crystal  space group  system  functional  remark  result  experimental value
ordered PbS0.5Se0.5  R-3m  -  PBE  -  a-axis lattice constant 4.322 angstrom; length of lattice vector c 21.18 angstrom  -
ordered Ga1.5Al0.5O3  Cm  neutral oxygen self-interstitial, 30-atom simulation cell  HSE06@PBE  -  calculated widest DOS gap near the Fermi level E_F 4.258 eV; calculated E_LUMO − E_HOMO 4.258 eV  Ga1.5Al0.5O3 (alloy, monoclinic beta, C2/m): band gap 5.15 eV (film, XPS energy loss onset)
Al3GaSc2N6  C2/m  -  PBEsol  -  mean nearest-neighbour (NN) distance of scandium for a coordination number of 6 2.182 angstrom; mean nearest-neighbour (NN) distance of gallium for a coordination number of 6 2.140 angstrom  -
HfZrSe4  R-3m  -  PBE  doubtful: it includes the strain energy of another functional's geometry  formation energy per atom -1.01 eV per atom  -
MgBaC2O6(11-20)  R-3m  film thickness 5.0 Å  PBEsol  -  surface energy σ 0.79 J/m²  -
ordered AlAs0.5Sb0.5  Cm  -  revPBE+D3  -  electron effective mass m* 0.33 m₀  -
GaIn3As2N2  Pm  -  PBEsol  -  cell volume per atom 19.8 A^3/atom  -
InAlSe2  -  sheet  PBEsol+D3(BJ)  -  formation energy per atom -0.31 eV per atom  -
TaNbAl6  C2/m  (010) surface, 7.7 Å film  optB88-vdW  -  electron work function 4.63 eV  -
SnSb2Te4  R-3m  -  HSEsol  -  calculated E_g 0.22 eV  -
ordered ZnS0.5Se0.5  P-4m2  neutral vacant zinc site, 32-atom cell, μ_i = μ_i(pure element)  PBE  -  E_form 3.53 eV  -
Sn3MgO4  Pmm2  neutral vacant tin site (site 1 of 2), 32-atom cell, μ_i = μ_i(pure element)  SevenNet-l3i5+D3(BJ) (machine-learned potential)  -  E_form 2.41 eV  -
W2Mo2S5Se3  P3m1  -  LDA  -  calculated widest DOS gap near the Fermi level E_F 0.499 eV; calculated E_LUMO − E_HOMO 0.499 eV  -
Sn3GeSi2  P3m1  neutral germanium-on-tin antisite defect (next to 3 Si and 1 Sn), 24-atom cell, μ_i = μ_i(pure element)  PBEsol  -  E_form 0.07 eV  -
ordered GaP0.4As0.6(11-20)  R3m  film thickness 7.9 Å  HSEsol  -  calculated E_g 1.62 eV  bulk GaP0.4As0.6 (alloy, F-43m): band gap 1.91 eV (300 K)
hexagonal LaBr3  P63/m  -  PBE  -  cell volume per atom 32.3 A^3/atom  volume 30.98 Å³/atom (diffraction)
ilmenite-type MgGeO3(0001)  -  film thickness 13.9 Å  PET-MAD-S 1.6 (machine-learned potential)  -  surface energy σ 1.13 J/m²  -
In4AlAs5  I-4m2  (100) surface, 8.5 Å film  PBEsol  -  surface energy σ 0.58 J/m²  -
In3AlSc2Y2N8  P2  -  PBE  -  formation energy per atom -0.81 eV per atom  -
Al2InMgSi2  Pmn21  germanium-for-silicon substitution (next to 4 Al, 2 In and 3 Mg), 1 out of 8  LDA  -  a-axis lattice constant 3.981 angstrom; unit-cell edge length b 7.321 angstrom; length of lattice vector c 7.565 angstrom; average bond length at the dopant site (9 nearest neighbors) 2.799 angstrom; lattice volume change on a per-atom basis 0.621 %  -
ZrSeTe  P-6m2  antimony-for-tellurium substitution, dopant: Sb, 12.5%  rev-vdW-DF2  -  D(E) averaged from about 0.4 eV below to about 0.4 eV above E_F 0.598 states/eV per atom  -
WMoSi4  C2/m  -  PBEsol  -  formation energy per atom -0.53 eV per atom  -
WGeSi  I4mm  bismuth-for-germanium substitution, 1 out of 9  PET-OMat-S (machine-learned potential)  -  substitution energy 2.97 eV  -
BiIr2NbS8  -  neutral Ir vacancy (site 2 of 2) in a sheet, 36-atom cell  LDA  doubtful: the moment doesn't fit the electron count, so bands are partly filled on this k-mesh  cell spin magnetic moment 0.651 μB; maximum local spin moment 0.151 μB  -